hybrid DFT (HSE06) predicts that KAg₂SbS₃ in P1̄, No. 2 has an energy of formation of -0.52 eV per atom.
revPBE+D3 gives tetragonal SrC₂ in I4/mmm, No. 139 an energy of formation of 0.00 eV per atom. Measurements on it find a formation enthalpy of -18 kcal/mol (298 K).
rev-vdW-DF2 predicts that Pb₂VO₂(SeO₃)₂Cl in P2₁, No. 4 has an energy of formation of -1.45 eV per atom.
PET-OMat (a learned potential that was trained on PBE), at its own relaxed structure and not DFT's predicts that ErPt2 in Fd-3m has an energy of formation of -1.12 eV per atom. As measured, it has a formation enthalpy of -323.3 kJ/mol (powder, direct synthesis calorimetry).
LAK gives L12 ThRh₃ an energy of formation of -0.76 eV per atom. As measured, ThRh3 (Pm-3m) has a formation enthalpy of -241 kJ/mol, or -0.625 eV/atom (high-temperature direct synthesis calorimetry).
HSEsol gives C15 ScAl2 in Fd-3m an energy of formation of -0.53 eV per atom. Experiment gives ScAl2 (Fd-3m) a formation enthalpy of -141.6 kJ/mol (reaction calorimetry).
r2SCANh predicts that Zr5Pb3 in P63/mcm has an energy of formation of -0.42 eV per atom. Measurements on it find a formation enthalpy of -404 kJ/mol (give or take 0.032, by direct synthesis calorimetry).
SCAN predicts that Ru₂VSi in Fm3̄m, No. 225 has an energy of formation of -0.70 eV per atom.